DFT results

MgHgSi2As3P in P1 by PBEsol -> average volume per atom 22.8 Å3/atom
Ga3AlP2N2 in Pm by r2SCAN -> average volume per atom 15.2 Å3/atom
N2ScTa in R3m, #160 by PBEsol -> average volume per atom 10.7 Å3/atom
Au3Sn in P6_3/mmc, #194 by PET-OMat-S (machine-learned potential) -> average volume per atom 20.1 Å3/atom
ILi in P6_3/mmc, #194 by HSE06 -> average volume per atom 31.8 Å3/atom; vs measured: ILi (Fm-3m): volume 27.00 Å³/atom (diffraction)
ZnO in Pm-3n by PBEsol -> average volume per atom 14.5 Å3/atom; vs measured: ZnO (P63mc): volume 11.90 Å³/atom (293 K, diffraction)
MgZnGe2As4 in I-4 by TM -> average volume per atom 23.3 Å3/atom
GaAl2P2Sb in I-4m2, at 4 GPa by SCAN -> average volume per atom 22.0 Å3/atom
C2TiW2 in Immm, #71 by HSE06 -> average volume per atom 11.6 Å3/atom
1T-Se2Ta in P-3m1, #164, +1% uniaxial strain along [1-100] by LDA -> average volume per atom 20.4 Å3/atom; vs measured: unstrained Se2Ta (P63/mmc): volume 21.67 Å³/atom (diffraction)
CdInScSe3 in Cmcm, #63 by HSE06 (remark: doubtful: this method may have relaxed the cell to another structure than the given one) -> average volume per atom 27.2 Å3/atom
LaLuP2 in P4/mmm by HSE06 -> average volume per atom 24.7 Å3/atom
AlInS4Zn in I-4, #82 by PET-OMat-S (machine-learned potential) -> average volume per atom 23.3 Å3/atom
Mg3CdTeS3 in R3m, -1% uniaxial strain along [11-20] by PET-OMat-S (machine-learned potential) -> average volume per atom 26.2 Å3/atom
SnGe4Pb in P3m1 by r2SCAN -> average volume per atom 27.8 Å3/atom
Ag5Sc in P4/mmm, #123 by HSE06 -> average volume per atom 18.5 Å3/atom